Computed values

Within r²SCAN, NbSi in #62 is found to have a net magnetization of 0.00 μB/atom.

Within r²SCAN, HgRh in #221 is found to have a net magnetization of 0.00 μB/atom.

Within r2SCAN+U, CoMnFe2O6 in R3 is found to have a net magnetization of 0.40 μB/atom.

Experiment gives Ni0.75Pd0.25 (alloy, Fm-3m) a saturation moment per atom of 0.59 μB. Within r²SCAN, L12 PdNi₃ is found to have a net magnetization of 0.68 μB/atom.

Within PBE, IrRu₂Sb₃S₃ in #7 is found to have a net magnetization of 0.00 μB/atom.

Within PBE, ordered Zn₂NI₀.₅Cl₀.₅ in #7 is found to have a net magnetization of 0.00 μB/atom.

Within r²SCAN, iron(III) fluoride (FeF₃) in #204 is found to have a net magnetization of 0.00 μB/atom.

Within r2SCAN+U, SrCrSiO4 in C2/c is found to have a net magnetization of 0.00 μB/atom.

Tl₂Na in #139 was studied in r²SCAN, where its net magnetization equals 0.00 μB/atom.

Mn₂NiRaO₆ in #63 was studied in r²SCAN (remark: the magnetic order is undecided), where its net magnetization equals 0.40 μB/atom.

Co₅P₃O₁₂ in #5 was studied in r²SCAN, where its net magnetization equals 0.00 μB/atom.

Within r2SCAN+rVV10, La3Cu3As4 in I-43d is found to have a net magnetization of 0.00 μB/atom.

Within r2SCAN+U, LiFeSiO4 in I-4 is found to have a net magnetization of 0.00 μB/atom.

Within PBE+D3, TiScAsSe₂ in #160 is found to have a net magnetization of 0.00 μB/atom.

BiPbK in #186 was studied in r2SCAN+rVV10, where its net magnetization equals 0.00 μB/atom.

Within PBE, GaNa₂H₅ in #12 is found to have a net magnetization of 0.00 μB/atom.

Within r²SCAN, BeOs₂V₄Si in #5 is found to have a net magnetization of 0.00 μB/atom.

Within r²SCAN, BiKO₂ in #152 is found to have a net magnetization of 0.00 μB/atom.

PtP₂H₂ in #227 was studied in r2SCAN+rVV10, where its net magnetization equals 0.00 μB/atom.

BiRa₂O₃I in #148 was studied in r2SCAN+rVV10, where its net magnetization equals 0.00 μB/atom.

Mn₃K₂S₄ in #8 was studied in r²SCAN, where its net magnetization equals 0.00 μB/atom.

Within r²SCAN, hexagonal Laves phase Ru₂Sc is found to have a net magnetization of 0.00 μB/atom.

Within r²SCAN, Co₁₇Y₂C in #12 is found to have a net magnetization of 1.43 μB/atom.

Tl2BaCr2O8 in R-3m was studied in r2SCAN+rVV10, where its net magnetization equals 0.00 μB/atom.